Computed values

AlB3N2P2 [Cm] by r2SCAN+D3(BJ) (remark: doubtful) -> harmonic mean of the directional hole effective masses 0.620 mₑ
B1 yttrium(III) nitride(001) surface, 12.3-Å-thick slab by DFT (r2SCAN) -> electron affinity 2.69 eV
GaAl2N3(11-20) surface [P3m1], 9.4-Å-thick slab by PBE+D3 -> theoretical Eg^dir 2.277 eV [experiment: GaAl2N3 (alloy, P63mc): band gap 4.87 eV (film, optical transmittance and reflectance)]
Pb3SeTe2 [I4/mmm] by DFT (PBEsol) -> V/N 31.8 Å³ per atom
tetragonal TlInSe2 [I4/mcm] by DFT (PBEsol) -> cell length a 7.967 Å, unit cell dimension c 6.797 Å, crystal density 7.345 g/cc, mean nearest-neighbour (NN) spacing 2.811 Å, minimum distance between any two atoms 2.617 Å [experiment: a = 8.075, c = 6.847 Å (diffraction), density 7.18 g/cm³ (tetragonal, single crystal, 293 K)]
ordered W0.75Mo0.25Te2 [Pm], I_{Te} (site 8 of 8), substituted fraction x = 1/16 by PET-OMat-S (machine-learned potential) (remark: doubtful: it includes the strain energy of another functional's geometry) -> substitution energy E_sub -0.01 eV
CdBi2O6 [Pmn2_1] by MACE-MPA-0 (machine-learned potential) -> enthalpy of formation -0.96 eV/atom
gallium sesquioxide, film with its surfaces parallel to the (0001) planes, approx. thickness 9 Å, Lu instead of the outermost Ga by DFT (PBE) -> mean nearest-neighbour (NN) spacing 1.940 Å
diruthenium phosphide [Fm-3m] by vdW-DF -> near-Fermi-level density of states (DOS, window half-width ≈ 0.2 eV) 1.284 states/eV per atom, avg. Fermi velocity vF 4.725 10⁵ m/s
In2Ga3AlN6 [P3m1] by DFT (r2SCAN) -> cell length a 3.281 Å, unit cell dimension c 16.17 Å
HfSSe, I_{Se} (site 1 of 3) in a sheet, substituted fraction x = 1/9 by DFT-LDA -> substitution energy E_sub -0.10 eV
SnGeSeTe [Cm] by DFT (PBEsol) (remark: without LO-TO splitting) -> top zone-centre optical mode 160 1/cm